Q: What does WC give for TiCo (#166)?
A: The density of electronic states g(E) within roughly 0.2 eV on either side of the Fermi level is 1.061 states/eV per atom and the mean Fermi speed is 3.614 10⁵ m/s.

Q: What does DFT (PBE) give for CsTe2O6 (#227)?
A: The lowest ω_opt(Γ) (< 0 if imaginary) is 51.06 1/cm.

Task: estimate the DFT (PBE) result for TaVN2 (#187).
Answer: formation energy -1.12 eV/atom

Q: What does DFT (PBE) give for K2CoF4 (#69)?
A: The volume per atom is 16.0 Å3/atom.

Task: estimate the DFT (PBEsol) result for CsRbSnI6 (#216) (under uniaxial strain of +1.5% in the [111] direction).
Answer: volume per atom 42.7 Å3/atom

Q: What does DFT (PBE) give for InGa2Al2Sb5 (#160) (ε_biax = -2% in the (0001) plane)?
A: The volume per atom is 30.4 Å3/atom.

Task: estimate the WC result for SiZr3O8 (Pmm2) (remark: doubtful: it includes the strain energy of another functional's geometry).
Answer: formation energy -3.16 eV/atom

Task: estimate the GW (G0W0 from PBE) result for h-MgO.
Answer: computed band gap 5.64 eV
In the lab, MgO (rock salt, Fm-3m) shows a band gap of 7.83 eV.

Q: What does DFT (PBE) give for B2SbN (P-4m2)?
A: The volume per atom is 12.2 Å3/atom.

Task: estimate the DFT (r2SCAN) result for YTiS3 (#221) (remark: doubtful).
Answer: density of electronic states g(E) within roughly 0.2 eV on either side of the Fermi level 0.368 states/eV per atom

Task: estimate the HSE03 result for Ba2RuNbO6 (#123) (under uniaxial strain of +2% in the [110] direction).
Answer: highest spin magnetic moment among all atomic sites 0.837 μ_B

Task: estimate the LAK result for orthorhombic GdScO3.
Answer: highest spin magnetic moment among all atomic sites 6.707 μ_B

Task: estimate the DFT (PBE) result for Ge6SSe2Te3 (C2) (-0.5% biaxial strain in the (001) plane).
Answer: computed band gap 0.20 eV

Q: What does SevenNet-0 (machine-learned potential) give for Zr2NSe (#123)?
A: The formation energy is -0.97 eV/atom.

Task: estimate the DFT (PBEsol) result for HgTe (P3221) (at 0.5 GPa).
Answer: computed band gap 0.34 eV
Experiment gives HgTe (F-43m) at ambient pressure a band gap of 0 eV (a semimetal, at an unstated temperature).

Q: What does LAK give for Pb2OS (P-4m2)?
A: The m_h* (harmonic average over directions) is 1.155 mₑ.